Simulation summary

orthorhombic ZrCl2 (space group Fmm2, no. 42) / HSE06+D3 / calculated band gap Eg 1.40 eV
CS2 (space group Cmce), at 2 GPa / DFT-LDA / calculated band gap Eg 1.76 eV
tetragonal Ga4CuNi5 (space group P4/mmm, no. 123), (001) in-plane biaxial strain of -2.4%, no out-of-plane cell relaxation / SOGGA / calculated band gap Eg 0.00 eV
tetragonal InCo4Sc5 (space group P4/mmm, no. 123) / HSE / calculated band gap Eg 0.00 eV
monoclinic ordered Cd0.25Hg0.25Zn0.5S (space group Pm, no. 6), cell parameters taken from CdHgZn2Se4 / GW (G0W0 from PBEsol) / calculated band gap Eg 1.29 eV
trigonal Pt2TiS5Se (space group P3m1, no. 156) / HSE06+D3(BJ) / calculated band gap Eg 0.60 eV
tetragonal InAu6Sb (space group I4/mmm, no. 139) / HISS / calculated band gap Eg 0.00 eV
BeCd6S7 (space group R3) / HSE / calculated band gap Eg 2.45 eV
monoclinic Zr3S3Se2Te (space group Cm, no. 8), (001) biaxial strain, ε = -3% / GFN1-xTB (tight binding) / calculated band gap Eg 0.00 eV
moissanite-6H (SiC), [11-20], [1-100] shear strain component = +1.8% / DD-RSH-CAM / calculated band gap Eg 2.98 eV [measured: unstrained SiC (6H, P63mc): band gap 2.86 eV (298 K, indirect)]
MgSnSTe (space group P4/mmm), at 2 GPa / HSEsol / calculated band gap Eg 0.00 eV
β-InSe (space group P6_3/mmc, no. 194), +2% [0001] uniaxial strain, lateral dimensions fixed / GW (G0W0 from HSE06) / calculated band gap Eg 1.69 eV [measured: InSe (P63/mmc): band gap 1.34 eV (as the energy of the lowest free exciton, at 17 K, by optical absorption, on a single crystal)]
Ag3PS4 (space group Pmn21), -3.6% uniaxial strain along [010] / r²SCAN / calculated band gap Eg 1.53 eV [measured: unstrained Ag3PS4 (Pmn21): optical gap 2.43 eV (at room temperature, by diffuse reflectance)]
hexagonal CrCuS2 (space group P6_3/mmc, no. 194) / TASK / calculated band gap Eg 0.73 eV [measured: CrCuS2 (R3m): band gap 0.83 eV (nanostructure, UV-vis-NIR absorption)]
monoclinic YLaCs2O4 (space group P2/m, no. 10) / SCAN0 / calculated band gap Eg 4.63 eV
cubic PtRhScLi (space group F-43m, no. 216), cell parameters taken from MgScRhPt / GGA-PBEsol / calculated band gap Eg 0.00 eV